First-principles data

Formula & Space group & System & Theory & Remark & Result & lab value \\
\hline
trigonal In$_2$GaTe$_2$Se & P$\bar{3}$m1 & -1.5% biaxial strain parallel to (11$\bar{2}$0) & HSE06 hybrid DFT & - & atomic volume 26.6 Å^3/atom & - \\
tetragonal La$_2$CdAl$_7$ & P4mm & - & PET-OMAD-S (machine-learned potential) & - & ΔH$_f$ -0.26 eV atom⁻¹ & - \\
Al2InB2As5 & Cm & - & DFT (PBEsol) & doubtful: the gap is so narrow that the bands may be inverted & harmonic mean of the directional hole effective masses 0.290 m_0 & - \\
orthorhombic LuMn$_2$Ge$_2$ & Fmmm & - & AM05 & - & density of electronic states g(E) within roughly 0.4 eV on either side of the Fermi level 0.583 states/eV per atom; spin polarization P close to the Fermi level -10.46 %; max. atomic spin moment m$_s$ 1.978 μB & LuMn2Ge2 (I4/mmm): ordered moment 2.32 μB (polycrystal, for Mn, 2 K, neutron powder diffraction) \\